First-principles data

crystal, space group, case, theory, remark, enthalpy of formation [eV atom⁻¹], observed
α-germanium selenide, -, "2D form, 1L", rev-vdW-DF2, -, -0.1, -
Mo2Sn2S5Se3, Cm, -, PET-OMat-S (machine-learned potential), doubtful: it includes the strain energy of another functional's geometry, -0.3, -
InNbSe2Te2, P2/m, -, r²SCAN, doubtful: it includes the strain energy of another functional's geometry, -0.5, -
otavite (cadmium carbonate), "R-3c, No. 167", -, r²SCAN, -, -1.5, "formation enthalpy -752.1 kJ/mol (otavite, 298.15 K, solubility)"
pilsenite (Bi4Te3), R-3m, -, GGA-PBEsol, -, -0.2, -
Be3Te2S, "Cc, No. 9", -, GGA-PBEsol, -, -0.5, -
Al5NP4, "Imm2, No. 44", -, GGA-PBE, -, -0.7, -
HfV3Si4Ge4, "C222, No. 21", -, GGA-PBEsol, -, -0.4, -
CrB-type nickel monoboride, -, -, GGA-PBE, -, -0.2, "formation enthalpy -46 kJ/mol, or -0.2384 eV/atom (quoted from thermochemical reference data)"
Al6PSb2As3, "Pm, No. 6", -, r²SCAN, -, -0.5, -
Pt4Al3Ge, "R3, No. 146", -, PW91, doubtful: it includes the strain energy of another functional's geometry, -0.8, -
BiSb5Te9, "Cm, No. 8", -, vdW-DF-cx, doubtful: it includes the strain energy of another functional's geometry, -0.1, -
Ta2VC3, "P-3m1, No. 164", -, MACE-MPA-0 (machine-learned potential), -, -0.5, -
TaGeSi, "P3212, No. 153", -, GGA-PBE, doubtful: it includes the strain energy of another functional's geometry, -0.3, -
InTe, R3m, "sheet, 1 layer", PBE+D3(BJ), -, -0.2, -
SnGe2O6, "C2/c, No. 15", -, r²SCAN, -, -1.8, -
PtNi2CuAl6, "P3m1, No. 156", -, r²SCAN, -, -0.7, -
cubic magnesium phosphide, -, -, GGA-PBE, -, -0.7, formation enthalpy -464.42 kJ/mol (298 K)
Na2Au, "I4/mcm, No. 140", -, r²SCAN+SOC, doubtful: it includes the strain energy of another functional's geometry, -0.3, -
bismuth telluride (Bi2Te3), "R-3m, No. 166", -, PET-OMat-S (machine-learned potential), doubtful: it includes the strain energy of another functional's geometry, -0.2, formation enthalpy -78.2 kJ/mol
Si3Ge3N8, "C2, No. 5", -, LDA, -, -0.9, -
Mo2AsP, "Pmc21, No. 26", -, PET-OMat-S (machine-learned potential), -, -0.4, -
MgHg3Te4, "P-43m, No. 215", -, RPBE, -, -0.5, -
CaCoNiAs2, "I-4m2, No. 119", -, MACE-MPA-0 (machine-learned potential), -, -0.6, -
Ga2AlN2P, Cm, -, LDA, doubtful: it includes the strain energy of another functional's geometry, -0.7, -
Al2B3As3P2, "Cm, No. 8", -, GGA-PBEsol, -, -0.1, -
InGaS2, "P63mc, No. 186", "2D form, 1L", PBE+D3(BJ), -, -0.6, -
AlIn2GaP3As, "Cm, No. 8", -, SevenNet-0 (machine-learned potential), -, -0.4, -
ReSTe, "F-43m, No. 216", -, GGA-PBE, doubtful: it includes the strain energy of another functional's geometry, -0.4, -
AlB2-type magnesium diboride, -, -, GGA-PBEsol, doubtful: it includes the strain energy of another functional's geometry, -0.1, formation enthalpy -55.66 kJ/mol (calorimetry)
MgCdCl4, C2/m, "sheet, 1 layer", PBE+D3, doubtful: it includes the strain energy of another functional's geometry, -1.5, -
Nb3AsP2, Cm, -, LDA, doubtful: it includes the strain energy of another functional's geometry, -1.0, -